Simulation summary

compound, symmetry, system, method, remark, result, measured
LiZnSb, P63mc, "(11-20) surface, 8.7 Å film", DFT-LDA, -, electron affinity (EA) 3.58 eV, -
Heusler TiRu₂Al, -, "neutral antisite Al on the Ru sublattice, supercell of 32 atoms", r2SCAN meta-GGA, doubtful, electronic DOS in a window of about ±0.4 eV centered on the Fermi energy 0.518 states/eV per atom, -
monoclinic SnGeO₄, #14, "(001) face, 5.1 Å slab", GGA-PBE, -, electron affinity (EA) 6.31 eV, -
tetragonal Co₂SiGe, #123, -, DFT-LDA, -, electronic DOS in a window of about ±0.4 eV centered on the Fermi energy 0.667 states/eV per atom; spin polarization near the Fermi level -32.75 %; largest local spin magnetic moment μ_spin 0.616 μB, -
rhombohedral GaAlPSb, #160, -, PET-MAD-S 1.6+D3(BJ) (machine-learned potential), -, frequency of the lowest Γ-point optical mode (negative values denote imaginary frequencies) 72.39 cm⁻¹, -
hexagonal HfSi, #194, "(10-10) face, 9.7 Å slab", GGA-PBEsol, doubtful: it includes the strain energy of another functional's geometry, surface energy γ 1.50 J m⁻², -
tetragonal Ca₂TiRuO₆, #123, -, MACE-MPA-0 (machine-learned potential), -, G_Hill 68.54 GPa; Young's modulus (Voigt–Reuss–Hill average) 182.1 GPa; elastic constant C11 260.4 GPa; elastic constant C12 147.1 GPa; elastic constant C13 119.8 GPa; elastic constant C33 294.9 GPa, -
rhombohedral Ni₃S₂, #155, "(10-11) face, 12.0 Å slab", r2SCAN meta-GGA, doubtful: it includes the strain energy of another functional's geometry, surface energy γ 0.81 J m⁻², -
zincblende HgTe, -, -, PBE+D3(BJ), -, atomic volume 35.3 Å^3/atom, volume 34.01 Å³/atom (diffraction)
K2AgBiSb2, P-4m2, "Pb substituting for Bi, 1 in 4", PET-OMAD-S (machine-learned potential), -, substitution energy E_sub -0.13 eV, -
LiGaTe2, -, "(11-20) film, about 11 Å thick (on the ordered crystal's own axes)", r2SCAN meta-GGA, -, ionisation energy 5.43 eV, -
GaN, -, "(10-10) slab, thickness ≈ 14 Å, Al substituted for the outermost Ga", HSE06@PBE, -, computed min. direct gap 3.098 eV, -
trigonal Mo₂SSe₂Te, #156, "substitutional As impurity at the Te site (site 2 of 2), sublattice concentration 1/6", r2SCAN+D3(BJ), -, a-axis length 3.321 Å; c lattice constant 25.97 Å; mean dopant–neighbour distance over the 3 closest atoms 2.560 Å; ΔV_atom/V_atom -1.104 %, -
orthorhombic InI, #63, "(100) face, 9.5 Å slab", DFT-LDA, -, electron affinity (EA) 3.84 eV, -
Hf2SnS6, -, "neutral Hf vacancy in a sheet, 27-atom cell, from the pure elements", PET-OMAD-S (machine-learned potential), -, defect formation energy 7.10 eV, -
HCdOCl, P63mc, "(11-20) surface, 7.3 Å film", GGA-PBEsol, -, electron affinity (EA) 4.18 eV, -
hexagonal TaSe₂, #194, "2D form, 4-layer slab", LDA (VWN), -, electronic DOS in a window of about ±0.2 eV centered on the Fermi energy 0.821 states/eV per atom, -
rhombohedral La₃YZr₄O₁₄, #166, -, LAK, -, computed VBM–CBM gap 4.37 eV, -
orthorhombic Ga₃PAsSb, #44, "(100) face, 8.1 Å slab", HSEsol, -, computed min. direct gap 1.415 eV, -
orthorhombic CdHg₃I₃Br₅, #25, "neutral antisite Cd on the Hg sublattice (next to 2 Br and 2 I), supercell of 24 atoms", PBE+D3(BJ), -, average nearest-neighbor outward relaxation at the defect site -0.030 Å; largest host-atom relaxation distance 0.053 Å, -
vacancy-ordered double perovskite Cs₂PtBr₆, -, -, GGA-PBEsol, -, computed min. direct gap 1.249 eV, optical gap 1.88 eV (powder)
orthorhombic In₂GaN₃, #36, "(100) face, 15.6 Å slab", HSE06@PBE, -, electron affinity (EA) 4.69 eV, -
trigonal AuCuSn₂, #164, -, PET-OMAD-S (machine-learned potential), without LO-TO splitting, maximum zone-center phonon frequency (no LO-TO splitting) 208 cm⁻¹, -
trigonal Pb₂SSe, #156, -, r2SCAN meta-GGA, -, effective mass of electrons 0.31 m_e, -